{"formula": "CaGe2O5", "sg": "P-1", "case": "-2% biaxial strain in the (100) plane", "xc": "HSE06", "remark": "without LO-TO splitting", "top optical phonon [cm-1]": 922}
{"formula": "Fe4Co5", "sg": "I4/mmm", "case": "on the lattice of Fe4Pd5", "xc": "r2SCAN", "remark": "without LO-TO splitting", "top optical phonon [cm-1]": 185}
{"formula": "Y2C3N6", "sg": "C2/m", "xc": "PET-MAD-S 1.6 (machine-learned potential)", "remark": "without LO-TO splitting", "top optical phonon [cm-1]": 2043}
{"formula": "AgFeSe2", "sg": "I-42d", "case": "on the lattice of AgFeS2", "xc": "HISS", "remark": "without LO-TO splitting", "top optical phonon [cm-1]": 321}
{"formula": "ordered Cd2Sn0.5Ge0.5O4", "sg": "C2/m", "case": "ε_biax = +0.5% in the (010) plane", "xc": "MACE-MPA-0 (machine-learned potential)", "remark": "without LO-TO splitting", "top optical phonon [cm-1]": 591}
{"formula": "K2SrGeCl6", "sg": "R3", "xc": "r2SCAN", "remark": "without LO-TO splitting", "top optical phonon [cm-1]": 244}
{"formula": "NbCoGa2", "sg": "P4/mmm", "case": "uniaxially strained by -1% along [100]", "xc": "MACE-MPA-0 (machine-learned potential)", "remark": "without LO-TO splitting", "top optical phonon [cm-1]": 229}
{"formula": "1T-stannic selenide", "sg": "P-3m1", "xc": "r2SCAN+D3(BJ)", "remark": "without LO-TO splitting", "top optical phonon [cm-1]": 251}
{"formula": "Zr2Nb4C3", "sg": "P-3m1", "xc": "PBEsol", "remark": "without LO-TO splitting", "top optical phonon [cm-1]": 617}
{"formula": "Ti2Pt3", "sg": "I4/mmm", "xc": "PBEsol", "remark": "without LO-TO splitting", "top optical phonon [cm-1]": 285}
{"formula": "α-nitrogen (N)", "case": "under 1 GPa pressure", "xc": "HSE06+D3", "remark": "without LO-TO splitting", "top optical phonon [cm-1]": 2563, "experiment": "N2 (Pa-3) at ambient pressure: highest zone-centre phonon 2328 cm⁻¹ (Raman)"}
{"formula": "Hf3ZrTi2Au3Cu3", "sg": "Cmm2", "case": "+2.4% uniaxial strain along [001], other dimensions held", "xc": "CHGNet 0.3.0 (machine-learned potential)", "remark": "without LO-TO splitting", "top optical phonon [cm-1]": 170}
{"formula": "BNT", "sg": "R3", "xc": "r2SCAN", "remark": "without LO-TO splitting", "top optical phonon [cm-1]": 817}
{"formula": "BaSr5Mg2Ag4", "sg": "I4/mmm", "xc": "r2SCAN", "remark": "without LO-TO splitting", "top optical phonon [cm-1]": 163}
{"formula": "MgTlAsCl6", "sg": "P312", "case": "in the unit cell of MgTlSbCl6", "xc": "rVV10+SOC", "remark": "doubtful: it relaxed to a cell whose proportions differ from the given one's by over 8%; without LO-TO splitting", "top optical phonon [cm-1]": 263}
{"formula": "BaTiP2O8", "sg": "P-3m1", "xc": "SevenNet-0+D3(BJ) (machine-learned potential)", "remark": "without LO-TO splitting", "top optical phonon [cm-1]": 1139}